Simulation summary

We ran DFT-PBEsol on Mn1 Si2 Ti1 in P2_1, #4 and found that its unit-cell edge length a is 4.644 Å, its b is 4.761 Å, its lattice constant c is 4.660 Å, its density is 5.128 g/cm³, its nearest-neighbor distance averaged over all atoms is 2.362 Å and its ∠(a, c) of the conventional cell is 92.42 degrees.
When In2GaAlSb4 in Pmm2 (+1% biaxial strain in the (001) plane) is calculated with DFT-PBEsol, the unit-cell edge length a is 4.520 Å, the b is 9.041 Å, the lattice constant c is 6.257 Å, the density is 5.282 g/cm³, the nearest-neighbor distance averaged over all atoms is 2.716 Å and the shortest In–neighbor distance in the first coordination shell is 2.808 Å.
We ran DFT-PBEsol on Cu2 Sc1 in I4/mmm, #139 (10 GPa) and found that its unit-cell edge length a is 3.168 Å, its lattice constant c is 8.090 Å, its density is 7.037 g/cm³, its nearest-neighbor distance averaged over all atoms is 2.577 Å, its shortest Sc–neighbor distance in the first coordination shell is 2.632 Å and its maximum first-shell Sc–neighbour separation r_max is 2.649 Å.
We ran DFT-PBEsol on monoclinic BaBiO3 in C2/m and found that its unit-cell edge length a is 10.63 Å, its b is 6.137 Å, its lattice constant c is 6.202 Å, its density is 7.934 g/cm³, its nearest-neighbor distance averaged over all atoms is 2.265 Å and its ∠(a, c) of the conventional cell is 125.3 degrees. Experimentally, it has a = 4.354 Å (perovskite, pseudo-cubic cell parameter of monoclinic crystal, powder x-ray diffraction, on the paper's own axes). Experimentally, BaBiO3 (orthorhombic) has a density of 7.88 g/cm³.
We ran DFT-r2SCAN on Hf1 O6 Sr2 Ti1 in Amm2, #38 (under uniaxial strain of -2.4% in the [100] direction) and found that its unit-cell edge length a is 7.769 Å, its b is 5.749 Å, its lattice constant c is 5.790 Å, its density is 6.391 g/cm³, its nearest-neighbor distance averaged over all atoms is 2.072 Å and its shortest Sr–neighbor distance in the first coordination shell is 2.654 Å.
We ran DFT-PBE on Ni4 Si6 Y2 Zr1 in I4/mmm, #139 and found that its unit-cell edge length a is 3.796 Å and its lattice constant c is 29.18 Å.
When alpha-GeSe (-0.8% (100) biaxial strain) is calculated with rev-vdW-DF2, the unit-cell edge length a is 11.03 Å, the b is 3.860 Å, the lattice constant c is 4.346 Å, the density is 5.442 g/cm³, the nearest-neighbor distance averaged over all atoms is 2.591 Å and the shortest Se–neighbor distance in the first coordination shell is 2.591 Å. Measurements on GeSe (orthorhombic layered alpha phase, Pnma) find a = 10.84 Å (powder, Pnma setting, X-ray diffraction reference card, on the paper's own axes). Measurements on unstrained GeSe (Pnma) find a density of 5.6 g/cm³.
When Ge1 Hf2 Si3 Zr2 in Pm, #6 (+2.4% (001) biaxial strain) is calculated with DFT-PBEsol, the unit-cell edge length a is 5.400 Å, the b is 3.836 Å, the lattice constant c is 7.334 Å, the density is 8.183 g/cm³, the nearest-neighbor distance averaged over all atoms is 2.617 Å and the shortest Zr–neighbor distance in the first coordination shell is 2.715 Å.
When Hf3 N6 Nb2 W1 in Cmmm, #65 (10 GPa) is calculated with DFT-PBEsol, the unit-cell edge length a is 4.381 Å, the b is 13.11 Å, the lattice constant c is 4.386 Å, the density is 13.04 g/cm³, the nearest-neighbor distance averaged over all atoms is 2.178 Å and the shortest N–neighbor distance in the first coordination shell is 2.158 Å.
When IrAl5 in R-3c (+1.6% biaxial strain in the (0001) plane) is calculated with DFT-PBEsol, the unit-cell edge length a is 4.746 Å, the lattice constant c is 27.93 Å, the density is 5.982 g/cm³, the nearest-neighbor distance averaged over all atoms is 2.720 Å, the shortest Ir–neighbor distance in the first coordination shell is 2.741 Å and the maximum first-shell Ir–neighbour separation r_max is 2.802 Å.
When Mo1 Se6 Ti2 in C2/m, #12 is calculated with r2SCAN+rVV10, the unit-cell edge length a is 17.97 Å, the b is 3.450 Å, the lattice constant c is 6.157 Å, the density is 5.790 g/cm³, the nearest-neighbor distance averaged over all atoms is 2.530 Å and the ∠(a, c) of the conventional cell is 90.02 degrees.
We ran DFT-PBEsol on Hf1 O7 V2 in Pa-3, #205 (+0.8% (111) biaxial strain) and found that its unit-cell edge length a is 8.891 Å, its density is 3.709 g/cm³, its nearest-neighbor distance averaged over all atoms is 1.735 Å, its shortest V–neighbor distance in the first coordination shell is 1.691 Å, its maximum first-shell V–neighbour separation r_max is 1.761 Å and its εzz (z normal to the (111) plane) is -0.838 %. When unstrained Hf1 O7 V2 (Pa-3) is measured, a = 8.753 Å (diffraction).
When half-Heusler MgCuSn is calculated with DFT-PBE, the unit-cell edge length a is 6.247 Å, the density is 5.627 g/cm³ and the nearest-neighbor distance averaged over all atoms is 2.705 Å. In the lab, it shows a = 6.262 Å (MgAgAs type).
When Mg1 O4 Zn3 in P3m1, #156 (under uniaxial strain of +1% in the [0001] direction) is calculated with DFT-PBEsol, the unit-cell edge length a is 3.241 Å, the lattice constant c is 10.47 Å, the density is 4.960 g/cm³, the nearest-neighbor distance averaged over all atoms is 1.975 Å, the shortest Mg–neighbor distance in the first coordination shell is 1.963 Å and the maximum first-shell Mg–neighbour separation r_max is 1.988 Å.
We ran PBE+D3(BJ) on Hf1 Se4 Zr1 in C2/m, #12 (+0.5% (100) biaxial strain) and found that its unit-cell edge length a is 13.72 Å, its b is 3.751 Å, its lattice constant c is 6.484 Å, its density is 6.612 g/cm³, its nearest-neighbor distance averaged over all atoms is 2.675 Å and its shortest Hf–neighbor distance in the first coordination shell is 2.671 Å.
When Nb1 O5 Ta1 in I4mm, #107 is calculated with DFT-PBEsol, the unit-cell edge length a is 5.234 Å, the lattice constant c is 9.599 Å, the density is 4.468 g/cm³ and the nearest-neighbor distance averaged over all atoms is 1.903 Å.
When a sheet of CoTe2 is calculated with DFT-PBE, the unit-cell edge length a is 3.624 Å, the nearest-neighbor distance averaged over all atoms is 2.549 Å, the distance between the outermost atomic planes is 2.912 Å, the shortest Te–neighbor distance in the first coordination shell is 2.549 Å and the maximum first-shell Te–neighbour separation r_max is 2.549 Å.
We ran DFT-PBE on Mg3CdZn2O6 in P3m1 (-1% uniaxial strain along [11-20]) and found that its unit-cell edge length a is 3.344 Å, its lattice constant c is 16.16 Å, its density is 4.402 g/cm³, its nearest-neighbor distance averaged over all atoms is 2.009 Å, its shortest Cd–neighbor distance in the first coordination shell is 2.161 Å and its maximum first-shell Cd–neighbour separation r_max is 2.261 Å.
When Hg1 Pb2 Se3 in Immm, #71 is calculated with DFT-PBE, the unit-cell edge length a is 4.293 Å, the b is 6.184 Å, the lattice constant c is 12.75 Å, the density is 8.355 g/cm³ and the nearest-neighbor distance averaged over all atoms is 2.966 Å.
We ran DFT-PBEsol on In1 N2 Sc1 in P-3m1, #164 and found that its unit-cell edge length a is 3.232 Å, its lattice constant c is 15.75 Å, its density is 6.565 g/cm³ and its nearest-neighbor distance averaged over all atoms is 2.272 Å.
We ran DFT-PBEsol on Pd2 Se3 Te1 in P2_1, #4 and found that its unit-cell edge length a is 6.266 Å, its b is 6.255 Å, its lattice constant c is 6.281 Å, its density is 7.790 g/cm³, its nearest-neighbor distance averaged over all atoms is 2.559 Å and its ∠(a, c) of the conventional cell is 91.08 degrees.
When As4 Eu3 Ga1 Na3 in P6_3mc, #186 is calculated with PBE+U, the unit-cell edge length a is 9.654 Å and the lattice constant c is 7.498 Å.
We ran DFT-PBEsol on Nb2Si3C5 in R3m (at 6 GPa) and found that its unit-cell edge length a is 3.134 Å, its lattice constant c is 40.27 Å, its density is 4.802 g/cm³, its nearest-neighbor distance averaged over all atoms is 1.929 Å, its shortest Si–neighbor distance in the first coordination shell is 1.878 Å and its maximum first-shell Si–neighbour separation r_max is 1.907 Å.
When 2H-WS2 is calculated with r2SCAN+rVV10, the unit-cell edge length a is 3.170 Å, the lattice constant c is 12.49 Å, the density is 7.575 g/cm³ and the nearest-neighbor distance averaged over all atoms is 2.407 Å. When it is measured, a = 3.153, c = 12.323 Å (2H, X-ray diffraction) and the density is 7.5 g/cm³ (hexagonal, 298 K).